First-principles data

Li2ThN2 (space group P-3), at 6 GPa by PBEsol => V/N 12 Å³/atom; vs experiment: Li2ThN2 (P-3) at ambient pressure: volume = 13.11 Å³/atom (diffraction)
C5Ge3Si8 (space group Cm, #8), uniaxial [001] strain of +1.2% by r2SCAN => V/N 14 Å³/atom
Al6C10Hf3Zr3 (space group P3m1, #156), 10 GPa by PET-OMat-S (machine-learned potential) => V/N 12 Å³/atom
Pb3HfZr2Se9 (space group P3m1) by MACE-MPA-0 (machine-learned potential) => V/N 30 Å³/atom
monteponite (cadmium oxide) by SCAN => V/N 13 Å³/atom; vs experiment: volume = 12.95 Å³/atom (diffraction)
matlockite ClFPb, uniaxial [001] strain of -1.5% by PET-OMAD-S (machine-learned potential) => V/N 20 Å³/atom; vs experiment: unstrained ClFPb (P4/nmm): volume = 20.31 Å³/atom (diffraction)
CNTi2 (space group Cmmm, #65) by PBEsol => V/N 10 Å³/atom
Sb2Se2Te (space group R3m, #160), (0001) biaxial strain, ε = +1% by PET-OMat-S+D3(BJ) (machine-learned potential) => V/N 28 Å³/atom; vs experiment: unstrained Sb2Se2Te (R3m): volume = 28.79 Å³/atom (diffraction)
C5Ta4Zr (space group R-3m, #166) by PET-MAD-S 1.6 (machine-learned potential) => V/N 11 Å³/atom
GeSc2Se2Te2 (space group I-4m2, #119) by PET-MAD-S 1.6 (machine-learned potential) => V/N 26 Å³/atom
CuGaSe2 (copper gallium diselenide) (space group Pmn21, #31) by PET-MAD-S 1.6 (machine-learned potential) => V/N 22 Å³/atom; vs experiment: CuGaSe2 (I-42d): volume = 21.76 Å³/atom (293 K, diffraction)
B2Fe3Ni (space group Fmm2, #42), (001) biaxial strain, ε = +1% by LDA => V/N 8 Å³/atom
ordered Zr0.5Ti0.5O2 (space group R-3m, #166), 6 GPa by rigid-ion Morse (force field) => V/N 10 Å³/atom
CLi2Se3 (space group C2/m, #12) by PBE => V/N 24 Å³/atom
AuNiO2 (space group P-4m2, #115), uniaxial [110] strain of +1.2% by PBEsol => V/N 12 Å³/atom
HfN (hafnium nitride) (space group P63/mmc, #194) by optB86b-vdW => V/N 12 Å³/atom; vs experiment: HfN (Fm-3m): volume = 11.53 Å³/atom (diffraction)